DFT results

## Ag2AlGaS4 (I-4)
PET-MAD-S 1.6+D3(BJ) (machine-learned potential) results
shear modulus (VRH average): 19.45 GPa
Young's modulus (Voigt–Reuss–Hill average): 53.10 GPa
single-crystal elastic constant C11: 86.97 GPa
single-crystal elastic constant C12: 59.30 GPa
single-crystal elastic constant C13: 56.80 GPa
single-crystal elastic constant C33: 73.21 GPa

## TiS2 (titanium disulphide), sheet, +1% in-plane biaxial strain
GGA-PBEsol results
density of states N(E) averaged over approximately EF ± 0.2 eV: 0.204 states/eV per atom
E_strain: 1.947 meV per atom
avg. in-plane σ2D (tension > 0): 0.939 N/m

## ZrB12 (zirconium dodecaboride) (Fm-3m)
r2SCAN-L results
atomic volume: 7.8 A^3/atom
expt.: volume 7.81 Å³/atom (140 K, diffraction)

## HfZr4N5 (I4/mmm), biaxial ε∥ = +1.2%, (001) plane
EV93 results
density of states N(E) averaged over approximately EF ± 0.2 eV: 0.343 states/eV per atom

## HfTi5Ge4 (P4/m)
SCAN results
remark: doubtful: it includes the strain energy of another functional's geometry
ΔEf: -0.73 eV per atom

## Cu3Ag (Pmm2)
EAM (force field) results
shear modulus (VRH average): 20.71 GPa
Young's modulus (Voigt–Reuss–Hill average): 58.58 GPa
VRH Poisson's ratio: 0.414
aggregate compressional wave velocity VP: 3.941 km/s
isotropic aggregate VS: 1.506 km/s
Debye temperature from elastic wave velocities: 213.2 K

## ScCl3 (scandium trichloride) (P63/m)
revM06 results
calculated direct band gap: 6.479 eV

## AlGaS3 (R3m)
vdW-DF2 results
remark: doubtful
harmonic mean of the directional hole effective masses: 0.600 mₑ